| Crystal | Symmetry | Case | Functional | Remark | Magnetization M [μB/atom] | observed |
|---|---|---|---|---|---|---|
| CaCrF6 | R-3m | - | GGA-PBEsol | - | 0.25 | - |
| CsLiMnTe2 | I-4m2 | under biaxial strain of +1.6% in the (001) plane | LAK | not the ground state | 1.00 | - |
| Cs2NiBr5 | I4mm | - | MS1 | - | 0.12 | - |
| NbNiCo4 | F-43m | - | DFT-LDA | - | 0.55 | - |
| cupric selenite | P-1 | - | HSE06+D3(BJ) | not the ground state | 0.20 | CuSeO3 (Pnma): saturation moment per atom = 0.14 μB (powder, magnetometry) |
| Zr2MnVPt4 | Cmmm | - | r²SCAN | - | 0.84 | - |
| YMoO3 | Pnma | ε_[001] = +1.2%, uniaxial | r2SCAN+D3(BJ)-ATM | not the ground state | 0.60 | - |
| MgMnGe | P4/nmm | - | rev-vdW-DF2 | - | 0.66 | - |
| AlCoCuNi | Pmmm | - | PBEsol+SOC | - | 0.17 | - |
| LaEuPo2 | P4/mmm | +2.25% shear strain between [001] and [100] | PBEsol+U | - | 1.76 | - |
| Ag2CrO2 | P-3m1 | - | r²SCAN | - | 0.55 | - |
| TaFeCoSi | F-43m | - | PBEsol+SOC | - | 0.50 | - |